First-principles data

Crystal & Symmetry & Case & observed & Theory & Average volume per atom [Å³ per atom] \\
\hline
W6PtAl & Pm-3 & - & - & r2SCAN+SOC & 15.5 \\
hexagonal indium(III) oxide & P6$_3$/mmc & - & In2O3 (R-3c): volume 12.61 Å³/atom (diffraction) & PBEsol & 13.5 \\
rhombohedral MgCd$_4$S$_2$Se$_3$ & R3m & - & - & r2SCAN & 26.9 \\
orthorhombic HfSi$_3$CGe$_3$ & Pmm2 & - & - & mBEEF & 19.3 \\
rhombohedral Ir$_3$Au & R$\bar{3}$m & +1% (0001) biaxial strain & - & PBEsol & 14.9 \\
rhombohedral NaBiTe$_2$ & R$\bar{3}$m & - & - & PET-MAD-S 1.6 (machine-learned potential) & 33.1 \\
trigonal Hf$_2$N$_2$S & P$\bar{3}$m1 & external pressure of 6 GPa & - & CHGNet 0.3.0 (machine-learned potential) & 13.8 \\
rhombohedral Hf$_2$GaC & R$\bar{3}$m & -1.5% uniaxial strain parallel to [11$\bar{2}$0] & - & r2SCAN & 16.0 \\
MgO & F-43m & - & MgO (Fm-3m): volume 9.31 Å³/atom (296 K, diffraction) & SG4 & 11.9 \\
cubic MgAgSn & F$\bar{4}$3m & - & - & PET-OMat-S (machine-learned potential) & 23.5 \\
trigonal CaIrRhO$_6$ & P312 & - & - & MACE-MPA-0 (machine-learned potential) & 13.4 \\
monoclinic SnPb$_2$SiO$_8$ & C2/m & - & - & PBEsol & 11.9 \\
monoclinic W$_2$AlGaS$_8$ & Cm & - & - & HSE12s & 19.1 \\
hexagonal TiAu$_2$Al & P6$_3$/mmc & - & - & PET-OMat-S (machine-learned potential) & 17.6 \\
Ta2CoNi3 & R-3m & - & - & r2SCAN+rVV10 & 12.4 \\
tetragonal CoNiP & P4/nmm & - & - & r2SCAN+rVV10 & 10.9 \\